First-principles data

| crystal | space group | lab value | functional | result |
|---|---|---|---|---|
| F6HfZn | #149 | - | HSE06, on the structure from r2SCAN, of the electrons alone, at long wavelengths | refractive index in HSE06 1.487; birefringence in HSE06 0.024 |
| Au2CaCl4 | #140 | - | HSE06 hybrid DFT | volume 25.6 Å³ per atom |
| NeP2 | #194 | - | r2SCAN+D4 | net moment 0.00 μB per atom |
| CFKO3Zn | #188 | volume = 13.02 Å³/atom (293 K, diffraction) | r2SCAN meta-GGA | volume 12.9 Å³ per atom |
| Br4Li2Mg | #121 | - | r2SCAN+rVV10 | energy of formation -1.67 eV per atom |
| K2CN2 | C2/m | - | the Bethe-Salpeter equation (on r2SCAN's bands) | binding energy of the lowest singlet exciton by the Bethe-Salpeter equation 1.186 eV; height of the first bright exciton above the lowest singlet 779 meV; height of the lowest singlet exciton above the lowest triplet 767.7 meV |
| Cd2Li3MgSb3 | #44 | - | optB86b-vdW | theoretical band gap 0.71 eV |
| KSbBr4 | Pnna | - | DD-r2SCANH with spin-orbit coupling | excess of the least direct gap over the band gap by DD-r2SCANH 0.05 eV |
| Rb3Se4Ta | #62 | - | r2SCAN+rVV10 | energy of formation -1.35 eV per atom |
| GePS | #5 | - | HSE06 hybrid DFT | theoretical band gap 2.72 eV |
| TlYTe2 | R-3m | - | r2SCAN meta-GGA | electronic permittivity 8.87 |
| tetragonal BiCoO3 | P4mm | - | r2SCAN meta-GGA | volume 13.1 Å³ per atom |